First-principles data

1. cubic Y₄Ir₇Pb₆ in No. 229, -0.5% uniaxial strain parallel to [001]: r²SCAN+SOC calculated energy band gap 0.0 eV
2. monoclinic ordered Cs₀.₇₅Rb₀.₂₅GaH in No. 6: DFT-PBEsol calculated energy band gap 0.0 eV
3. L10 NiPt: DFT-PBEsol total magnetic moment per atom 0.5 Bohr magnetons per atom; vs measured: Ni0.5Pt0.5 (alloy, Fm-3m): saturation moment per atom 0.22 μB (average moment per atom)
4. rhombohedral LaPt₄CuGa₂ in No. 166: DFT (r2SCAN) unit-cell parameter a 4.254 Å, unit-cell edge length c 26.71 Å, mass density 13.35 g/cc, mean nearest-neighbour distance 2.626 Å